First-principles data

PBE run on hexagonal Mo1 Ru1(11-20) in P-6m2, No. 187, 6.8 Å thick film (remark: doubtful: it includes the strain energy of another functional's geometry) finished: surface energy γ = 2.67 J m-2
r2SCAN0 run on beta-Li3AsO4 finished: computed band-gap energy = 7.40 eV
PBE run on trigonal Mg1 S6 Zn5 in P3m1, No. 156, Se_S center (site 4 of 6), 1 out of 18 finished: lattice constant a = 3.884 Å, cell parameter along the c axis = 19.11 Å, average bond length at the dopant site (4 nearest neighbors) = 2.494 Å, volumetric strain based on volume per atom = 0.848 %
PW91 run on tetragonal Cu2 Ga1 In1 Se4 in I-4, No. 82, Cd_Ga center, 1 out of 4 finished: ΔE_sub = 0.48 eV
PBEsol+D3(BJ) run on monoclinic Ge1 O4 Si1(100) in C2/m, No. 12, 8.7 Å thick film (remark: doubtful: it includes the strain energy of another functional's geometry) finished: surface energy γ = 2.25 J m-2
r2SCAN+D3(BJ) run on hexagonal Ga1 In1 S2 in P-6m2, No. 187, neutral V_In center, 32-atom host supercell (remark: doubtful: the moment doesn't fit the electron count, so bands are partly filled on this k-mesh) finished: total magnetic moment per cell = 0.556 μ_B, maximum local spin moment = 0.031 μ_B
SevenNet-l3i5 (machine-learned potential) run on rhombohedral Mg4 S1 Se3 in R3m, No. 160, Cl_Se center (site 1 of 3), 1 out of 12 finished: ΔE_sub = -0.35 eV
WC run on rhombohedral Al1 Ru1 in R-3m, No. 166 finished: near-Fermi-level density of states (DOS, window half-width ≈ 0.4 eV) = 0.754 states/eV per atom
PBEsol run on monoclinic Al1 Cu3 In2 O6(100) in C2/m, No. 12, 10.1 Å thick film finished: computed band-gap energy = 0.37 eV
PBEsol run on orthorhombic S2 Se1 Zn3 in Imm2, No. 44 finished: lattice constant a = 3.850 Å, length of lattice vector b = 11.55 Å, cell parameter along the c axis = 5.441 Å, volumetric mass density = 4.655 g/cm^3, mean NN distance = 2.336 Å, minimum interatomic distance = 2.319 Å
PBE+D4 run on In2 P1 Sb1, thin (11-20)-oriented layer, ~9 Å thick ({110} of the parent cubic lattice) finished: electron affinity χ = 4.00 eV
RPBE run on InFeO3 in P63/mmc, neutral In vacancy, 30-atom cell, from the pure elements (remark: doubtful: it includes the strain energy of another functional's geometry) finished: ΔEf = 2.00 eV
PBE run on trigonal Te, I_Te center, 1 out of 27 finished: ΔE_sub = 0.21 eV
PBE run on Ga5Al2As7 in Cm, neutral Ga vacancy (site 4 of 5), 42-atom cell, from the pure elements (remark: doubtful: it includes the strain energy of another functional's geometry) finished: ΔEf = 2.89 eV
RPBE+D3 run on cubic CdS in F-43m, No. 216 finished: volume = 25.4 Å³/atom; vs experiment: volume = 24.81 Å³/atom (diffraction)
PBE run on TiSiN2O in Cm finished: computed band-gap energy = 2.14 eV
PBEsol run on B1 YAs, neutral Li_i center, 32-atom host supercell, Y-rich regime finished: ΔEf = 0.41 eV
PBE+D3(BJ) run on monoclinic S3 Sb4 Se1 Te2 in Pm, No. 6, two-dimensional crystal, 1-layer (remark: doubtful) finished: cleaving energy = 0.39 J m-2
PBE run on orthorhombic Ca2 Sn1 Zn1(010) in Amm2, No. 38, 8.7 Å thick film finished: electron work function = 3.06 eV
PBEsol run on Sc4Ir7Si6 in Im-3m, neutral N interstitial, 34-atom cell, from the pure elements finished: ΔEf = 0.76 eV
PBE run on rhombohedral C5 Ti8 in R-3m, No. 166, neutral O_i center, 26-atom host supercell finished: near-Fermi-level density of states (DOS, window half-width ≈ 0.4 eV) = 0.454 states/eV per atom
PET-OMat-S (machine-learned potential) run on monoclinic Ni1 Pt1 V1 in C2/c, No. 15 finished: volume = 13.1 Å³/atom
PBE run on rhombohedral Al1 O3 Sc1 in R3c, No. 161 (remark: doubtful) finished: electron effective mass = 2.70 m₀
PBEsol run on rhombohedral Cd1 Hf1 O3 in R3c, No. 161 finished: volumetric mass density = 8.925 g/cm^3, lattice constant a = 5.522 Å, average nearest-neighbor distance around Hf (CN = 6) = 2.082 Å